Computed values

We ran r²SCAN on CaIrSi3 [I4mm] and found that its lowest principal value of ρe-ph at 300 K from the r2SCAN functional is 28.07 micro-ohm cm.

We ran GGA-PBEsol on cubic Li2MgPb [F-43m, No. 216] and found that its ρ(300 K) for 8 nm × 8 nm wire is 120.0 micro-ohm cm.

When rhombohedral BiInTe3 [R3m, No. 160] is calculated with HSE06 with spin-orbit coupling, the bandgap calculated using HSE06 with SOC is 0.00 eV.

When tetragonal TiSnTe [P4/nmm, No. 129] is calculated with r²SCAN+rVV10, the net spin moment is 0.00 Bohr magnetons per atom.

We ran isotropic Eliashberg theory in PBEsol on tetragonal Ba2RhH4 [I4/mmm, No. 139] and found that its isotropic Migdal–Eliashberg critical temperature is 0.0 K.

As measured, BaPbO3 (Imma) has a volume of 15.44 Å³/atom (diffraction). When orthorhombic barium plumbate [Imma, No. 74] is calculated with r²SCAN, the average volume per atom is 15.8 Å3/atom.

When tetragonal Hf2Nb4Ag [I4/mmm, No. 139] is calculated with r²SCAN, the average volume per atom is 19.0 Å3/atom.

We ran r²SCAN on cubic NaTl2Bi [Fm-3m, No. 225] and found that its net spin moment is 0.00 Bohr magnetons per atom.

When anti-Ruddlesden–Popper Ba4As2O is calculated with r²SCAN, the average volume per atom is 33.0 Å3/atom.

Measurements on CoTe2 (Pnnm) find a volume of 21.60 Å³/atom (diffraction). When trigonal cobalt ditelluride [P-3m1, No. 164] is calculated with r²SCAN, the average volume per atom is 23.2 Å3/atom.

When monoclinic KWO3(OH)·H2O [P21, No. 4] is calculated with r²SCAN+rVV10, the calculated smallest direct gap is 2.96 eV.

We ran HSE06+D3 on orthorhombic HgICl [Pmm2, No. 25] and found that its net spin moment is 0.00 Bohr magnetons per atom.